Within DFT-HSE06, Ca2FeTaO6 (space group P4/mmm) is found to have a largest atomic spin magnetic moment of 4.256 μ_B.
Within DFT (LDA), NbVBr6 (space group P-31m) is found to have a volume per atom of 25.6 Å³ per atom.
Within DFT-r2SCAN, HfCrRuAl (space group F-43m) (biaxial ε_∥ = +0.8%, (111) plane) is found to have a volume per atom of 15.7 Å³ per atom.
Gd2Pd6In (space group P-3m1) (+1.5% [0001] uniaxial strain, lateral dimensions fixed) was studied in DFT-r2SCAN (remark: doubtful), where its DOS near E_F (about ±0.2 eV) equals 0.351 states/eV per atom.
ordered In0.4Ga0.6N (space group R3m) (-0.5% [11-20] uniaxial strain) was studied in DFT-r2SCAN, where its calculated E_g^dir equals 0.493 eV. In experiments on In0.4Ga0.6N (alloy, P63mc), the band gap is 2.05 eV (film, optical transmission).
AlCu5 (space group P2/m) was studied in DFT-r2SCAN, where its calculated bandgap equals 0.00 eV.
ordered Fe3Sn0.5Si0.5 (space group R-3m) was studied in SevenNet-l3i5 (machine-learned potential), where its elastic tensor component C44 equals 35.60 GPa, its VRH Poisson's ratio equals 0.374, its longitudinal acoustic velocity (polycrystalline average) equals 5.186 km s⁻¹, its shear sound speed (polycrystalline) equals 2.324 km s⁻¹ and its Debye characteristic temperature from elastic data equals 336.7 K.
Within DFT-r2SCAN, NiCu5 (space group Cmmm) (at 2.5 GPa) is found to have a DOS near E_F (about ±0.2 eV) of 0.358 states/eV per atom.
LaRuFeSi2 (space group I-4m2) was studied in TPSS (remark: doubtful: it includes the strain energy of another functional's geometry), where its formation energy from the elements equals -0.70 eV atom⁻¹.
rock-salt CdTe (space group Fm-3m) (+1.5% (111) biaxial strain, out-of-plane dimension fixed) was studied in DFT-r2SCAN, where its mean nearest-neighbour distance equals 3.073 Å, its d_min(Cd–first shell) equals 3.073 Å and its longest center-to-vertex distance in the Cd coordination polyhedron equals 3.073 Å.
Within DFT (LDA), Zn4NiMnGa2 (space group P4/mmm) (remark: not the ground state; doubtful: it includes the strain energy of another functional's geometry) is found to have a formation energy from the elements of 0.11 eV atom⁻¹.
Within DFT-r2SCAN, Cd2SnS3 (space group Immm) is found to have a DOS near E_F (about ±0.2 eV) of 0.088 states/eV per atom.